Calculated properties

formula; space group; system; measured; theory; remark; volume [Å^3/atom]
NiGe; F4̄3m, cubic; -; NiGe (Pnma): volume 13.40 Å³/atom (diffraction); DFT (LDA); -; 17
wurtzite HgS; P6₃mc, hexagonal; -; HgS (F-43m): volume 25.05 Å³/atom (diffraction); DFT-PBEsol; -; 26
Nb₄LiNa₃O₁₂; C2, monoclinic; (001) biaxial strain, ε = -1.5%; -; PET-MAD-S 1.6 (machine-learned potential); -; 13
ZrSi; P6₃/mmc, hexagonal; (0001) biaxial strain, ε = +0.8%; unstrained ZrSi (Cmcm): volume 17.49 Å³/atom (diffraction); DFT (LDA); -; 20
SrMgCuP2; P3m1; -; -; DFT-PBE; -; 21
PtPd₃Se₄S₄; P1̄, triclinic; (001) biaxial strain, ε = +1.5%; -; DFT-PBEsol; -; 20
CdSn₅O₆; P4mm, tetragonal; -; -; r²SCAN+D3(BJ); -; 17
VMoN2; R-3m; -; -; DFT-PBE; doubtful; 9
Zn₄RbAs₃; P4/mmm, tetragonal; (001) biaxial strain, ε = -0.75%; unstrained Zn4RbAs3 (P4/mmm): volume 22.52 Å³/atom (200 K, diffraction); PET-OMat-S (machine-learned potential); -; 23
Pd₄GeSi₃; R3, rhombohedral; -; -; DFT-PBEsol; -; 14
C16 RhZr₂; -; (001) biaxial strain, ε = -2.25%; -; PET-OMat-S (machine-learned potential); -; 20
NbTaLi₂O₆; I4mm, tetragonal; (001) biaxial strain, ε = -0.75%; -; MS2; -; 13
alpha-quartz SiO₂; P3₁21, trigonal; -; volume 12.58 Å³/atom (diffraction); PET-OMat-S+D3(BJ) (machine-learned potential); -; 13
FeMg₂SrH₈; P3̄m1, trigonal; -; -; PET-OMat-S (machine-learned potential); -; 10
BiFeSrBaSe₆; F4̄3m, cubic; at a pressure of 1 GPa; -; DFT-PBE; -; 28
Cd₅S₃SeTe; Imm2, orthorhombic; at a pressure of 6 GPa; -; PET-MAD-S 1.6 (machine-learned potential); -; 25
Bi2Sb4Te9; P-3m1; -4.5% biaxial strain in the (0001) plane; -; PBE+D3(BJ); -; 31
ZnMgSiO₄; Imma, orthorhombic; (001) biaxial strain, ε = +1.6%; -; DFT-PBEsol; -; 10
Ti₃Sr₂BaO₉; P4/mmm, tetragonal; (001) biaxial strain, ε = -1.6%; -; DFT (r2SCAN); -; 12
zinc-blende TiC; F-43m; -; TiC (Fm-3m): volume 10.13 Å³/atom (diffraction); PET-OMAD-S (machine-learned potential); -; 13
NbHf₂Y; Pmm2, orthorhombic; -; -; DFT-PBE; -; 23
Al₇Au₃Lu; R3̄c, rhombohedral; -; volume 17.52 Å³/atom (diffraction); DFT-PBE; -; 18
Sb₃Ga₂PAs₄; R3m, rhombohedral; -; -; PET-OMat-S (machine-learned potential); doubtful: the cells may differ in a second way, such as a distortion that only some of them made, so their differences needn't come from the stated change; 25
MoTaS₃Se; P3m1, trigonal; uniaxially strained by -1% along [11̄00]; -; rev-vdW-DF2; -; 19